First-principles data

Cd2AsI in I-42d, at 1 GPa by DFT-LDA => volume 31.0 Å³ per atom
RbAgPbF6 in P312 by AM05 => formation energy -1.95 eV per atom
monoclinic Mg5HgO6 in C2/m by DFT (PBEsol) => transverse speed of sound in a polycrystal 3.768 km/s, elastic Debye temperature 574.1 K
cubic CuZnIn in F-43m by HSE06 hybrid DFT => lowest optical phonon at the zone centre (negative if imaginary) 122.8 cm⁻¹
TiNbGe2As2 in P4mm by TM => volume 16.4 Å³ per atom
rhombohedral In2Ga5P3As4 in R3m by DFT (PBEsol) => volume 23.1 Å³ per atom
tetragonal Ga2SiSe in I-42d by DFT (PBEsol) => hole mass (harmonic mean over directions) 0.167 m_e, shear modulus (Hill average) 33.28 GPa, Young's modulus (Hill average) 84.94 GPa, elastic constant C11 92.36 GPa, elastic constant C12 50.42 GPa
trigonal Ga7AlTe8 in P3m1 by rVV10 => volume 31.7 Å³ per atom
monoclinic CaO2 in C2/c, -1.5% biaxial strain in the (001) plane by DFT-LDA => energy relative to the unstrained cell 3.600 meV/atom, mean in-plane stress, positive in tension -3.383 GPa
tetragonal Ir3Ga2Al in P4/mmm by BEEF-vdW => lowest optical phonon at the zone centre (negative if imaginary) 66.80 cm⁻¹
La2Ag3In in Cm by HSE06 hybrid DFT (remark: doubtful: it includes the strain energy of another functional's geometry) => formation energy -0.40 eV per atom
rhombohedral MgSnGe2O6 in R3 by rVV10 => calculated smallest direct gap 1.960 eV
cubic CrMn2Pd in Fm-3m by OFR2 (remark: doubtful) => net magnetic moment 1.23 μB per atom
rhombohedral MgTe in R-3m, +1% uniaxial strain along [11-20] by r2SCAN+rVV10 => calculated band gap 2.40 eV [measured: unstrained MgTe (phase not stated): band gap 3.5 eV (approximate value)]
VFeF6 in R-3, +2% biaxial strain in the (0001) plane, other dimensions held by HSE12 => largest spin moment on one atom 4.314 μB
orthorhombic Ga5Al3Sb4As4 in Amm2, +1.5% uniaxial strain along [100] by r2SCAN meta-GGA => volume 26.1 Å³ per atom
triclinic KSnAlF6 in P1 by r2SCAN meta-GGA (remark: doubtful: this method may have relaxed the cell to another structure than the given one) => lowest optical phonon at the zone centre (negative if imaginary) 26.93 cm⁻¹, mean electronic relative permittivity 2.433
monoclinic Li5InO4 in P2/m by DFT (PBEsol) => volume 9.2 Å³ per atom
monoclinic In4Al2NP5 in Pm by GFN1-xTB (tight binding) (remark: without LO-TO splitting) => highest zone-center phonon frequency 415 cm⁻¹
B-type Sc2O3 in C2/m, -1.5% uniaxial strain along [001] by r2SCAN meta-GGA (remark: without LO-TO splitting) => highest zone-center phonon frequency 698 cm⁻¹ [measured: unstrained Sc2O3 (Ia-3): highest zone-centre phonon 669 cm⁻¹ (powder, Raman)]
rhombohedral TlCu2InCl6 in R-3 by vdW-DF-cx => volume 27.3 Å³ per atom
monoclinic Na3Ag2AuC6 in C2/m by HSE06 hybrid DFT => lattice constant a 11.85 Å, lattice constant b 5.349 Å, lattice constant c 7.526 Å, density 4.049 g/cm³, mean distance to the nearest neighbour 1.808 Å, β of the conventional cell 107.9 °
Pb2BiNbO6 in P4/mmm by DFT (PBEsol) (remark: without LO-TO splitting) => highest zone-center phonon frequency 703 cm⁻¹
orthorhombic GaAl3N4 in Amm2, -0.5% biaxial strain in the (001) plane by r2SCAN meta-GGA => energy relative to the unstrained cell 0.550 meV/atom, mean in-plane stress, positive in tension -1.501 GPa
trigonal Ni2CuMg3 in P-3m1 by SCAN (remark: doubtful: it includes the strain energy of another functional's geometry) => formation energy -0.14 eV per atom
trigonal CdZn7S4Se4 in P3m1 by HSE06 hybrid DFT => calculated smallest direct gap 1.867 eV
rhombohedral Cd2Hg3Te5 in R3m by PBE0+SOC => volume 35.0 Å³ per atom
tetragonal HfVAl2 in P4/mmm by DFT (PBEsol) => formation energy -0.23 eV per atom
monoclinic BeCd3Te3S in Cm by DFT (PBEsol) => hole mass (harmonic mean over directions) 0.221 m_e, shear modulus (Hill average) 19.36 GPa, Young's modulus (Hill average) 51.40 GPa, Poisson's ratio (Hill average) 0.328, longitudinal speed of sound in a polycrystal 3.663 km/s
tetragonal ZrVRu2 in P4/mmm by LDA (VWN) => density of states within about 0.4 eV of the Fermi level 1.324 states/eV per atom, spin polarisation near the Fermi level 23.85 %, largest spin moment on one atom 0.502 μB
rhombohedral LaInTe2 in R3m, +2% uniaxial strain along [11-20] by r2SCAN meta-GGA => volume 38.5 Å³ per atom
hexagonal Cu2AlGaO4 in P-6m2, 2 + 2 superlattice by DFT (PBEsol) => formation energy -1.77 eV per atom